Task: estimate the PET-OMat-S (machine-learned potential) result for VWGe2Si2 (Amm2).
Answer: lowest q = 0 optical phonon frequency ν_opt (minus sign if imaginary) 137.1 cm-1

Q: What does PBE give for BrCs4I3 (Im-3m, No. 229) (at 3 gigapascals)?
A: The lowest q = 0 optical phonon frequency ν_opt (minus sign if imaginary) is 34.51 cm-1, the orientationally averaged electronic relative permittivity ε_r,∞ is 3.559, the n_∞ (orientational average) is 1.887 and the birefringence Δn (n_e − n_o) is 0.000.

Q: What does PBE give for AlB3P2Sb2 (Amm2, No. 38)?
A: The lowest q = 0 optical phonon frequency ν_opt (minus sign if imaginary) is 55.61 cm-1.

Q: What does LDA give for AlB2N3 (P6_3mc, No. 186) (+0.5% (0001) biaxial strain)?
A: The lowest q = 0 optical phonon frequency ν_opt (minus sign if imaginary) is 123.2 cm-1 and the orientationally averaged electronic relative permittivity ε_r,∞ is 4.834.

Q: What does PET-MAD-S 1.6+D3(BJ) (machine-learned potential) give for a sheet of WSe2?
A: The lowest q = 0 optical phonon frequency ν_opt (minus sign if imaginary) is 160.1 cm-1.

Q: What does PBEsol give for O2Th (P4_2/mnm, No. 136)?
A: The lowest q = 0 optical phonon frequency ν_opt (minus sign if imaginary) is 61.33 cm-1, the orientationally averaged electronic relative permittivity ε_r,∞ is 4.353, the n_∞ (orientational average) is 2.086 and the birefringence Δn (n_e − n_o) is 0.124.
When O2Th (Fm-3m) is measured, the electronic permittivity is 4.3 (square of refractive index above lattice frequencies) and the refractive index is 2.1113 (at 589 nm).

Q: What does r²SCAN give for rutile GeO2 (P4_2/mnm, No. 136) (+1% (001) biaxial strain)?
A: The lowest q = 0 optical phonon frequency ν_opt (minus sign if imaginary) is 169.6 cm-1, the orientationally averaged electronic relative permittivity ε_r,∞ is 4.044 and the n_∞ (orientational average) is 2.011.
As measured, unstrained GeO2 (P42/mnm) has an electronic permittivity of 4.1 (in the basal plane). As measured, unstrained GeO2 (crystalline, 6-coordinated Ge, P42/mnm) has a refractive index of 2.016 (at 589 nm, mean over crystal directions if anisotropic).

Q: What does vdW-DF-cx give for β-tin Si (I4_1/amd, No. 141)?
A: The lowest q = 0 optical phonon frequency ν_opt (minus sign if imaginary) is 136.7 cm-1.

Q: What does PET-OMat-S (machine-learned potential) give for CuPd3 (Cmmm, No. 65)?
A: The lowest q = 0 optical phonon frequency ν_opt (minus sign if imaginary) is 76.98 cm-1.

Q: What does LDA give for GeS2Se2Sn (Pm, No. 6) ([001] axis strained uniaxially by +2.4%)?
A: The lowest q = 0 optical phonon frequency ν_opt (minus sign if imaginary) is 75.18 cm-1.

Q: What does r²SCAN give for Heusler Cu2InLa?
A: The lowest q = 0 optical phonon frequency ν_opt (minus sign if imaginary) is 78.86 cm-1.

Q: What does PET-OMat-S (machine-learned potential) give for wurtzite InSb (P63mc) (+1.2% uniaxial strain along [11-20])?
A: The lowest q = 0 optical phonon frequency ν_opt (minus sign if imaginary) is 30.68 cm-1.